When the gold copper antimonide Au<sub>3</sub>Cu<sub>5</sub>Sb<sub>8</sub> (P-3m1) is calculated with MACE-MPA-0 (machine-learned potential), the volume per atom is 22 Å^3/atom. We ran LDA on ScLaBr<sub>4</sub>Cl<sub>2</sub> (Pm) (uniaxial [001] strain of -1.5%) (remark: doubtful: the cell may not be fully relaxed) and found that its electron effective mass m* is 2.07 m_0. When cadmium telluride (P6<sub>4</sub>22) is calculated with PBEsol (remark: doubtful), the volume per atom is 30 Å^3/atom. Measurements on CdTe (F-43m) find a volume of 34.01 Å³/atom (diffraction). When the zirconium molybdenum nitride ZrMoN<sub>2</sub> (P-3m1) is calculated with PBE, the volume per atom is 11 Å^3/atom. When GeSi3O8 (P3) (-4.5% uniaxial strain along [1-100], other dimensions held) is calculated with HSE06@PBE, the calculated lowest direct bandgap is 6.758 eV. When the strontium hafnium zirconium oxide Sr<sub>2</sub>HfZrO<sub>6</sub> (Fm-3m) (P = 3 GPa) is calculated with MACE-MPA-0 (machine-learned potential), the volume per atom is 14 Å^3/atom. We ran r2SCAN on FeSbI (Pmn2<sub>1</sub>) and found that its softest optical mode frequency at q = 0 (negative if unstable) is 96.76 cm-1. We ran GW (G₀W₀@PBE) on cubic cesium lead triiodide and found that its calculated lowest direct bandgap is 2.065 eV. When Al<sub>6</sub>P<sub>5</sub>As (C222) is calculated with PET-OMat-S (machine-learned potential), the VRH shear modulus G is 45.76 GPa, the Young's modulus (Voigt–Reuss–Hill average) is 115.3 GPa, the ν (Hill average) is 0.260, the hardness (Vickers, empirical estimate) is 6.909 GPa, the longitudinal acoustic velocity (polycrystalline average) is 7.443 km s⁻¹ and the aggregate shear-wave velocity V<sub>S</sub> is 4.240 km s⁻¹. When the lanthanum zirconium indium carbide La<sub>3</sub>Zr<sub>3</sub>In<sub>2</sub>C<sub>2</sub> (P-4m2) is calculated with LDA, the average DOS within approximately ±0.2 eV of the Fermi level is 0.564 states/eV per atom. We ran r2SCAN+D3(BJ) on ScAlTe3 (P3m1) and found that its formation energy is -0.7 eV/atom. When Ni5Al3 (Cmmm) (-3% biaxial strain in the (001) plane, other dimensions held) is calculated with PBEsol, the mean in-plane stress (negative in compression) is -14.78 GPa. When intermetallic Ni<sub>2</sub>Al<sub>5</sub> (I4/mmm) (uniaxial [110] strain of +1.2%) is calculated with MACE-MPA-0 (machine-learned potential), the strain energy is 0.975 meV/atom and the stress along the uniaxial loading direction (positive for tension) is 1.864 GPa. When Hf3Zr2S3Se7 (P3m1) is calculated with MACE-MPA-0+D3(BJ) (machine-learned potential), the softest optical mode frequency at q = 0 (negative if unstable) is 12.16 cm-1. When the yttrium indium aluminum nitride YInAlN<sub>3</sub> (P2<sub>1</sub>) (under +2.4% shear between [100] and [010]) is calculated with PBEsol (remark: doubtful), the directionally averaged hole effective mass (harmonic mean) is 1.882 m_0. We ran PBEsol on the manganese zinc sulfide Mn<sub>2</sub>ZnS<sub>3</sub> (C2/m) (ordered variant in Immm) (remark: not the ground state) and found that its lattice parameter a is 6.089 Å, its length of lattice vector b is 10.67 Å, its c-axis lattice parameter is 3.502 Å, its mass density is 4.840 g cm⁻³ and its avg. NN distance r<sub>NN</sub> is 2.488 Å. When AlIn<sub>2</sub>P<sub>2</sub>As (Imm2) is calculated with PBEsol, the volume per atom is 24 Å^3/atom. When the tungsten hafnium silicide WHfSi<sub>2</sub> (Pmc2<sub>1</sub>) is calculated with MACE-MPA-0 (machine-learned potential) (remark: doubtful: it relaxed to a cell whose proportions differ from the given one's by over 8%), the formation energy is -0.3 eV/atom. When TaBiPbSrO<sub>6</sub> (Amm2) (Amm2 site ordering, fraction of unlike pairs = 100%) is calculated with PBEsol, the lattice parameter a is 16.27 Å, the length of lattice vector b is 6.237 Å, the c-axis lattice parameter is 6.528 Å, the mass density is 7.828 g cm⁻³ and the avg. NN distance r<sub>NN</sub> is 2.075 Å. When Al<sub>3</sub>In<sub>3</sub>N<sub>5</sub>P (P3m1) (biaxially strained by +0.75% in the (0001) plane) is calculated with PET-MAD-S 1.6 (machine-learned potential), the strain energy is 1.360 meV/atom and the mean in-plane stress (negative in compression) is 1.928 GPa. When B2 nickel monoaluminide (Pm-3m) (biaxially strained by -3% in the (110) plane) is calculated with PET-MAD-S 1.6 (machine-learned potential), the volume per atom is 11 Å^3/atom. Experiment gives unstrained NiAl (Pm-3m) a volume of 11.96 Å³/atom (diffraction). We ran PBEsol on Sc2O2Se (I4/mmm) and found that its electron effective mass m* is 2.84 m_0. When Ni<sub>3</sub>Ag<sub>2</sub>SbO<sub>8</sub> (R-3m) (P = 12 GPa) is calculated with PBEsol, the volume strain ε<sub>V</sub> is -6.540 %. When the tin hydride SnH (P4<sub>2</sub>/mmc) is calculated with PET-OMAD-S (machine-learned potential) (remark: doubtful: it relaxed to a cell whose proportions differ from the given one's by over 8%), the volume per atom is 16 Å^3/atom.